{"compound": "Pt3Al", "space_group": "Pm-3m", "system": "(111) surface, 4.5 Å film", "method": "DFT (PBE)", "theoretical band gap [eV]": 0.00}
{"compound": "KRbAgAlF6", "space_group": "F-43m", "system": "neutral K monovacancy, supercell of 40 atoms", "method": "DFT (PBEsol)", "mean outward shift of the defect site's first shell of neighbours [Å]": 0.123, "largest shift of a host atom [Å]": 0.131}
{"compound": "YAl3P3N", "space_group": "Cm", "method": "DFT (PBE)", "density [g/cm³]": 2.892, "mean distance to the nearest neighbour [Å]": 2.187, "lattice constant a [Å]": 13.45, "lattice constant b [Å]": 3.948, "lattice constant c [Å]": 6.721, "β of the conventional cell [°]": 117.0}
{"compound": "Zn4S3O", "space_group": "P-43m", "method": "SevenNet-0 (machine-learned potential)", "shear modulus (Hill average) [GPa]": 29.28, "Young's modulus (Hill average) [GPa]": 77.11, "energy of mixing from ZnO and ZnS in the F-43m structure [meV/atom]": 82.02, "Poisson's ratio (Hill average)": 0.317, "longitudinal speed of sound in a polycrystal [km/s]": 5.035, "transverse speed of sound in a polycrystal [km/s]": 2.607}
{"compound": "WGe2 (tungsten digermanide)", "space_group": "I4/mmm", "system": "(001) face, t_film = 16.4 Å", "method": "DFT (PBEsol)", "theoretical band gap [eV]": 0.00}
{"compound": "Fe4Ni", "space_group": "C2/m", "method": "DFT (PBEsol)", "lattice constant a [Å]": 11.61, "lattice constant b [Å]": 3.976, "lattice constant c [Å]": 2.429, "density [g/cm³]": 8.430, "mean distance to the nearest neighbour [Å]": 2.421, "β of the conventional cell [°]": 97.72}
{"compound": "Ag", "space_group": "Fm-3m", "system": "(110) surface, 17.6 Å film", "method": "DFT (PBE)", "density of states within about 0.2 eV of the Fermi level [states/eV per atom]": 0.280}
{"compound": "B2 cobalt aluminide", "space_group": "Pm-3m", "method": "DFT (PBE)", "formation energy [eV/atom]": -0.61, "experiment": "formation enthalpy -110 kJ/mol (thermochemical measurement)"}
{"compound": "vacancy-ordered double perovskite Cs2PtBr6", "space_group": "Fm-3m", "system": "V substituting for Pt, 1 in 4", "method": "r2SCAN meta-GGA", "substitution energy [eV]": -2.37}
{"compound": "In5P2Sb3", "space_group": "Imm2", "system": "(100) surface, 8.9 Å film", "method": "DFT (PBEsol)", "surface energy [J/m2]": 0.48}
{"compound": "Ti2Pt2GeSi", "space_group": "R3m", "system": "(11-20) face, t_film = 4.2 Å", "method": "r²SCANh", "remark": "doubtful: the step to a band edge, which was taken from another method's bands, may not hold here", "ionization energy [eV]": 4.37}
{"compound": "AlBN2", "system": "(010) thin film, ca. 10 Å thick, in the ordered crystal's own setting, outermost Al sites occupied by In", "method": "PBE+D4", "density of states within about 0.2 eV of the Fermi level [states/eV per atom]": 0.225}
{"compound": "Sr4MgZnN4", "space_group": "Cmmm", "method": "r2SCAN meta-GGA", "theoretical widest gap near the Fermi level [eV]": 0.495, "theoretical gap between filled and empty levels [eV]": 0.495}
{"compound": "MgCu2-type ZrZn2", "system": "neutral Zn monovacancy, supercell of 24 atoms", "method": "DFT (PBE)", "mean outward shift of the defect site's first shell of neighbours [Å]": -0.072, "largest shift of a host atom [Å]": 0.076}
{"compound": "orthorhombic germanium monosulfide", "method": "HSE06@PBE", "theoretical band gap [eV]": 1.62, "experiment": "band gap 1.65 eV (orthorhombic, direct)"}
{"compound": "Li2TaNbO6", "space_group": "R3", "system": "Mo substituting for Ta, 1 in 4", "method": "AM05", "remark": "doubtful: it includes the strain energy of another functional's geometry", "substitution energy [eV]": 3.79}
{"compound": "Nb2O5 (niobium(V) oxide)", "space_group": "P21/m", "system": "isolated sheet, number of layers: 2", "method": "revTPSS", "theoretical smallest direct gap [eV]": 2.898, "experiment": "bulk Nb2O5 (orthorhombic, Pbam): band gap 3.5 eV"}
{"compound": "MnP-type platinum silicide", "method": "RPBE", "remark": "doubtful: it includes the strain energy of another functional's geometry", "formation energy [eV/atom]": -0.62, "experiment": "formation enthalpy -120 kJ/mol (298.15 K)"}
{"compound": "SnBiSbTe4", "space_group": "R3m", "system": "sheet, 2 layers", "method": "rev-vdW-DF2", "mean electron effective mass [m_e]": 0.10}
{"compound": "HfTi4N5", "space_group": "Immm", "system": "(001) face, t_film = 22.9 Å", "method": "DFT (PBE)", "mean distance to the nearest neighbour [Å]": 2.099, "distance between the film's outermost nuclei [Å]": 21.34, "shortest distance between two atoms [Å]": 2.007}
{"compound": "MnZnSe2", "space_group": "P3m1", "method": "PET-OMat-S (machine-learned potential)", "formation energy [eV/atom]": -0.55}
{"compound": "CuSnO2", "space_group": "P4mm", "method": "LDA+U", "density of states within about 0.2 eV of the Fermi level [states/eV per atom]": 0.463, "mean Fermi velocity [10⁵ m/s]": 3.118}
{"compound": "tetragonal molybdenum disilicide", "method": "DFT-LDA", "remark": "doubtful: it includes the strain energy of another functional's geometry", "formation energy [eV/atom]": -0.57, "experiment": "formation enthalpy -131.4 kJ/mol (298 K)"}
{"compound": "Li2NbBiO6", "space_group": "R-3", "system": "(11-20) face, t_film = 5.2 Å", "method": "DFT (PBEsol)", "theoretical band gap [eV]": 1.19}